Calculations on hexagonal zinc sulfide (ZnS) (P6_3mc) (+2% isotropic strain within the (0001) plane) with DFT (PBEsol) yield a strain normal to the (0001) plane of -1.275 %. With PBE+D3(BJ), we obtain for monoclinic Mo4SSe7 (Cm) (remark: doubtful) an electron effective mass of 0.53 m_e. Calculations on tetragonal TiGeO4 (P-42_1m) with MACE-MPA-0+D3(BJ) (machine-learned potential) yield a volume of 10 Å³/atom. With DFT-LDA, we obtain for cubic palladium (Pd) (Fm-3m) (-2% isotropic strain within the (001) plane) a volume of 14 Å³/atom. Measurements on unstrained Pd (Fm-3m) find a volume of 14.71 Å³/atom (diffraction). Calculations on Hg3SSeTe (P3m1) with MACE-MPA-0 (machine-learned potential) yield a formation energy of -0.2 eV/atom. Calculations on SnGe2O6 (C222) with DFT (PBE) yield an electron effective mass of 0.38 m_e. Calculations on TbCo2Ni3 (Cmmm) with DFT (PBEsol) yield a lattice constant a of 4.693 Å, a lattice constant b of 8.443 Å, a lattice constant c of 3.920 Å, a density of 9.684 g/cm³, a mean distance to the nearest neighbour of 2.437 Å and a shortest distance from Tb to its first shell of neighbours of 2.746 Å. Calculations on monoclinic BeHg3Zn2Te6 (Cm) with r2SCAN meta-GGA yield an electron effective mass of 0.05 m_e. Calculations on cubic SnV3Ge4 (P-43m) (lattice fixed to that of SnSi3Ge4) with DFT (PBEsol) yield a magnetic moment of 0.3 μB/atom. With DFT-LDA, we obtain for rhombohedral SrCaO2 (R-3m) (-1.2% [0001] uniaxial strain) an energy relative to the unstrained cell of 1.149 meV/atom and a uniaxial stress, positive in tension of -2.069 GPa. With MACE-MPA-0 (machine-learned potential), we obtain for hexagonal SrMnS3 (P6_3mc) an elastic constant C11 of -191.4 GPa, an elastic constant C12 of 303.9 GPa, an elastic constant C13 of 20.89 GPa, an elastic constant C33 of 66.36 GPa and an elastic constant C44 of -14.62 GPa. With DFT (PBEsol), we obtain for tetragonal Ag5Cl4Br (I4/mmm) a lattice constant a of 3.899 Å, a lattice constant c of 27.33 Å, a density of 6.082 g/cm³ and a mean distance to the nearest neighbour of 2.696 Å.